DFT results

## triclinic C12H16Cl2AuN4O2 [P-1, No. 2]
rVV10 results
volume per atom: 10.0 A^3/atom

## L12 Pd3Ti [Pm-3m, No. 221], (111) biaxial strain, ε = -2.4%
LDA results
volume per atom: 13.6 A^3/atom
measured: unstrained Pd3Ti (Pm-3m): volume 13.94 Å³/atom (diffraction)

## Sc4Pd2AgIn [R-3m], -1% biaxial strain in the (11-20) plane
PET-OMat-S (machine-learned potential) results
volume per atom: 19.6 A^3/atom

## orthorhombic Ir2Sb2TaY [Pmn2_1, No. 31]
GGA-PBEsol results
volume per atom: 21.0 A^3/atom

## trigonal BaBiO6Pt [P312, No. 149]
r²SCAN results
volume per atom: 16.5 A^3/atom

## cubic CrMnNb2 [Fm-3m, No. 225]
AM05 results
volume per atom: 14.0 A^3/atom

## rhombohedral AgSbSn2 [R-3m, No. 166], (0001) biaxial strain, ε = -1%
r²SCAN results
volume per atom: 26.1 A^3/atom

## triclinic C2H18CdN2O12S2 [P-1, No. 2]
rVV10 results
volume per atom: 9.1 A^3/atom
measured: volume 9.09 Å³/atom (293 K, diffraction)

## tetragonal Ba2CaF2Se2 [P-4m2, No. 115]
GGA-PBEsol results
volume per atom: 26.0 A^3/atom

## L12 Mn3Ge [Pm-3m]
r²SCAN results
volume per atom: 13.6 A^3/atom

## rhombohedral FH4Na5 [R-3m, No. 166], (0001) biaxial strain, ε = -1%
PET-MAD-S 1.6 (machine-learned potential) results
volume per atom: 13.0 A^3/atom

## monoclinic C4H9PO4Se [Pc, No. 7]
PET-OMat-S+D3(BJ) (machine-learned potential) results
volume per atom: 11.1 A^3/atom